Computed values

Crystal	Space group	System	lab value	Functional	Remark	Maximum zone-center phonon frequency (no LO-TO splitting) [cm-1]
hexagonal Ba1 F1 I1	No. 187	-	-	DFT-r2SCAN	without LO-TO splitting	232
monoclinic Al3 Ga3 In1 P4 Sb3	No. 8	+3% biaxial strain in the (001) plane	-	DFT-r2SCAN	without LO-TO splitting	397
rhombohedral I4 Mg1 V1	No. 166	-	-	rVV10	without LO-TO splitting	268
orthorhombic Cr1 Nb5	No. 65	-	-	DFT-PBEsol	without LO-TO splitting	247
Fr2RhF5	P4/mmm	-3% biaxial strain in the (001) plane, other dimensions held	-	DFT-PBEsol	without LO-TO splitting	507
hexagonal Au1 Zn1	No. 187	on the lattice of AuAl	-	DFT-PBEsol	without LO-TO splitting	155
GaS	R-3m	-	GaS (3R rhombohedral R-3m): highest zone-centre phonon = 362 cm⁻¹ (film, Raman)	r²SCAN+rVV10	without LO-TO splitting	369
hexagonal Au1 Sn1	No. 191	-	-	DFT-r2SCAN	without LO-TO splitting	139
Mg2ZnO3	I4/mmm	-1.2% uniaxial strain along [110]	-	DFT-PBEsol	without LO-TO splitting	556
monoclinic Al1 B2 Ga1 Sb4	No. 8	-	-	PET-MAD-S 1.6 (machine-learned potential)	without LO-TO splitting	552
rhombohedral Ge4 Mn3 S3 Se4	No. 160	-	-	SevenNet-l3i5 (machine-learned potential)	not the ground state; without LO-TO splitting	248
tetragonal Cl5 K2 S1 Ta1	No. 107	on the lattice of Rb2TaSCl5	-	DFT-r2SCAN	without LO-TO splitting	473
2H-ScCuO2	No. 194	+2% uniaxial strain along [0001], other dimensions held	-	DFT-PBEsol	without LO-TO splitting	699
rhombohedral Cd3 Hg1 Te4	No. 160	+0.75% uniaxial strain along [1-100]	-	DFT-r2SCAN	without LO-TO splitting	153
monoclinic Ga1 In1 S2	No. 11	+1.6% biaxial strain in the (010) plane	-	DFT-HSE06	without LO-TO splitting	426
CuAl2BiSe2	I-4m2	-	-	PET-OMAD-S (machine-learned potential)	without LO-TO splitting	342
hexagonal Sn5 Sr1	No. 191	on the lattice of SrIn5	-	DFT-r2SCAN	without LO-TO splitting	147
monoclinic Be2 Bi3 Sb1 Si2	No. 5	-	-	SevenNet-l3i5 (machine-learned potential)	without LO-TO splitting	414
orthorhombic nitrosyl fluoride (NOF)	No. 19	at 4.5 GPa	-	PET-OMat-S+D3(BJ) (machine-learned potential)	doubtful: it relaxed to a cell whose proportions differ from the given one's by over 8%; without LO-TO splitting	2104
monoclinic Mg3 O5 Zn2	No. 12	+1.5% biaxial strain in the (010) plane, other dimensions held	-	DFT-PBEsol	without LO-TO splitting	529
rhombohedral Al3 Ga1 In3 Sb7	No. 160	-	-	DFT-r2SCAN	without LO-TO splitting	323
Ti5W	P-1	-	-	DFT-HSE06	without LO-TO splitting	269
Sc3Co2Ga	P4/mmm	-2.4% uniaxial strain along [001]	-	DFT-PBEsol	without LO-TO splitting	311
rhombohedral Hg5 Se4 Te1	No. 160	-	-	PET-OMAD-S (machine-learned potential)	without LO-TO splitting	174